Calculated properties

With PBEsol, we obtain for NiSrSeO6 (P312) (at 4 GPa) a volume of 11.9 Å³ per atom.
Calculations on SiSn (Pmma) (at 4 GPa) with vdW-DF2 yield a volume of 27.6 Å³ per atom.
With Hartree-Fock, we obtain for KIrF6 (potassium hexafluoroiridate(V)) (R-3m) a volume of 17.0 Å³ per atom.
With AM05, we obtain for 4H-carborundum (P6_3mc) a volume of 10.3 Å³ per atom. Measurements on SiC (R3m) find a volume of 10.36 Å³/atom (diffraction).
Calculations on Cd2ZnBeS4 (P-42m) with SevenNet-0 (machine-learned potential) yield a volume of 21.2 Å³ per atom.
With LDA, we obtain for CrAl2Ga2 (Fmmm) a volume of 17.2 Å³ per atom.
With PBEsol, we obtain for ZrHgAg2Te4 (I-42m) a volume of 32.7 Å³ per atom.
Calculations on ZnAu3 (P-6m2) with rMS-RPBEl yield a volume of 16.4 Å³ per atom. In the lab, ZnAu3 (Cmce) shows a volume of 16.26 Å³/atom (diffraction).